First-principles data

HSE03 run on Pb2TiSnO6 in P4/mmm, No. 123 finished: computed bandgap = 2.82 eV
DFT-PBEsol run on ordered Mg0.5Zn0.5S in R3m, No. 160 finished: stiffness matrix element C33 = 117.3 GPa, stiffness matrix element C44 = 19.15 GPa, ν (Hill average) = 0.340, longitudinal wave velocity of the polycrystalline aggregate = 5.688 km/s, polycrystalline shear wave velocity = 2.799 km/s, Debye characteristic temperature from elastic data = 340.0 K
DFT-PBEsol run on Cr3Fe3Ni2C2 in P-4m2, No. 115, -0.8% axial strain in the [110] direction (remark: doubtful) finished: computed bandgap = 0.00 eV
DFT-PBEsol run on beta-Cu2P2O7 in C2/m, +1% biaxial strain in the (100) plane, other dimensions held (remark: not the ground state) finished: mean nearest-neighbor separation = 1.608 angstrom, minimum first-shell coordination distance d_min of Cu = 1.923 angstrom, maximum distance from Cu to its first-shell neighbors = 1.994 angstrom
DFT-r2SCAN run on RuGa in Pm-3m, No. 221, lattice parameters set to RuSi values finished: B0 = 340 GPa
DFT-r2SCAN run on Ga3Al3N3As2P in P31m, No. 157, -3.6% biaxial (0001) strain at constant perpendicular cell length finished: electronic density of states near the Fermi level (within about 0.4 eV) = 0.094 states/eV per atom, E(ε) − E(0) = 33.91 meV atom⁻¹, average in-plane normal stress (+ tensile, − compressive) = -9.990 GPa
LDA (VWN) run on Al4HfZrC5 in R3m, -3% biaxial strain in the (0001) plane finished: electronic density of states near the Fermi level (within about 0.4 eV) = 0.166 states/eV per atom
GLLB-SC run on wurtzite AlSb in P63mc, -4.5% biaxial strain in the (0001) plane finished: me* = 0.29 mₑ; vs experimental value: unstrained AlSb (F-43m): electron mass 0.3 m_e (mean value)
DFT-PBEsol run on Ni2HfTiO6 in R3, -0.8% biaxial strain in the (0001) plane finished: magnetic moment per atom = 0.40 μ_B/atom
DFT-PBE run on Y2GeSiO7 in Cm finished: wavenumber of the lowest-lying optical phonon at the Brillouin zone centre (negative if imaginary) = 89.22 cm^-1, mean electronic dielectric constant ε∞ = 3.345
DFT-PBE run on CoRuGeSi in P2_1, No. 4 finished: average volume per atom = 13.0 Å³/atom
PET-OMAD-S (machine-learned potential) run on spinel MgLu2S4 finished: E_f = -1.75 eV/atom
DFT-PBEsol run on CaMn2O4 in I41/a (remark: not the ground state) finished: largest atomic spin magnetic moment = 3.544 Bohr magnetons; vs experimental value: CaMn2O4 (orthorhombic, Pbcm): ordered moment 3.6 μB (for Mn, 4.2 K)
DFT (LDA) run on BaPbHf2O6 in P4/mmm, No. 123, (001) biaxial strain, ε = -2% finished: lattice parameter a = 4.003 angstrom, unit-cell parameter c = 8.251 angstrom, density = 10.02 g/cm³, mean nearest-neighbor separation = 2.179 angstrom, minimum first-shell coordination distance d_min of Hf = 2.001 angstrom, maximum distance from Hf to its first-shell neighbors = 2.082 angstrom
DFT-PBEsol run on MnFePd3Ni3 in Amm2, No. 38, +3% biaxial (001) strain at constant perpendicular cell length finished: electronic density of states near the Fermi level (within about 0.2 eV) = 0.722 states/eV per atom, spin polarisation in the vicinity of the Fermi level = -49.84 %, largest atomic spin magnetic moment = 3.639 Bohr magnetons, E(ε) − E(0) = 26.59 meV atom⁻¹, average in-plane normal stress (+ tensile, − compressive) = 11.14 GPa
DFT (LDA) run on B1 lead sulphide, +2.4% axial strain in the [111] direction finished: computed Eg (direct) = 0.356 eV; vs experimental value: unstrained PbS (rocksalt, Fm-3m): smallest direct gap 0.41 eV (300 K)
MACE-MPA-0 (machine-learned potential) run on aluminium niobate in P-4m2, No. 115 finished: wavenumber of the lowest-lying optical phonon at the Brillouin zone centre (negative if imaginary) = 31.62 cm^-1
DFT-r2SCAN run on Sr3Os2MnO9 in Cmcm, No. 63 finished: largest atomic spin magnetic moment = 4.330 Bohr magnetons
DFT-PBEsol run on Tl3SbS3 in R3m, No. 160 finished: lattice parameter a = 9.344 angstrom, unit-cell parameter c = 7.353 angstrom, density = 7.446 g/cm³, mean nearest-neighbor separation = 2.682 angstrom, minimum first-shell coordination distance d_min of S = 2.456 angstrom, maximum distance from S to its first-shell neighbors = 2.456 angstrom; vs experimental value: a = 9.519, c = 7.364 Å (diffraction)
DFT-PBEsol run on NaSi2N3 in Cmc2_1, No. 36, -1.6% axial strain in the [010] direction finished: wavenumber of the lowest-lying optical phonon at the Brillouin zone centre (negative if imaginary) = 201.2 cm^-1, mean electronic dielectric constant ε∞ = 4.198, n_avg (long-wavelength limit, mean over directions) = 2.049
SCAN run on SrSnTi2O6 in Amm2, No. 38 (remark: doubtful: it includes the strain energy of another functional's geometry) finished: E_f = -3.02 eV/atom
PBE0 run on AuScI4 in C2/m, No. 12 finished: computed bandgap = 1.89 eV
DFT (LDA) run on SbVSe4 in P-6m2, No. 187 finished: electronic density of states near the Fermi level (within about 0.2 eV) = 0.466 states/eV per atom, spin polarisation in the vicinity of the Fermi level = -27.61 %, largest atomic spin magnetic moment = 1.127 Bohr magnetons
DFT-PBE run on LN in P4mm, No. 99 finished: E_f = -2.56 eV/atom; vs experimental value: LiNbO3 (R3c): formation enthalpy -1338 kJ/mol